Calculated properties

SnZrPb2O6 in P4mm, tetragonal, (110) in-plane biaxial strain of +1% by DFT-PBEsol -> harmonic average of the effective mass of holes over crystal directions 0.992 m₀, ΔE vs. the undeformed cell 1.936 meV per atom, half-trace of the in-plane stress tensor (compression negative) 2.440 GPa
Sc3Ga2AlN6 in Cm, +1.6% biaxial strain in the (100) plane, other dimensions held by AM05 -> calculated lowest direct band-gap energy E_dir 2.228 eV
Ge2Sc2Te5 in P-3m1, trigonal, +2.4% biaxial strain in (0001), no Poisson relaxation by DFT-PBE -> calculated band gap 0.86 eV
Sn3CuAu2 in C2/m, monoclinic, under uniaxial strain of -2% in the [010] direction by DFT-PBEsol -> electronic DOS in a window of about ±0.4 eV centered on the Fermi energy 0.358 states/eV per atom, uniaxial stress (tension positive) -0.829 GPa
HfSi5N8 in Pm, monoclinic by HSE06@PBE -> calculated lowest direct band-gap energy E_dir 4.343 eV
NiCoFeMn in Pmmm, orthorhombic by DFT-PBEsol (remark: doubtful: it includes the strain energy of another functional's geometry) -> ΔE_f 0.05 eV per atom
Ag2AuPd in Pmm2, orthorhombic by DFT-PBEsol -> calculated band gap 0.00 eV
Rh2O3(III)-type In2O3, +2.25% shear deformation between [100] and [001] by DFT-PBEsol (remark: without LO-TO splitting) -> highest Γ-point phonon frequency 595 cm-1 [lab value: unstrained In2O3 (cubic bixbyite, Ia-3): highest zone-centre phonon = 628 cm⁻¹ (powder, 300 K, Raman scattering)]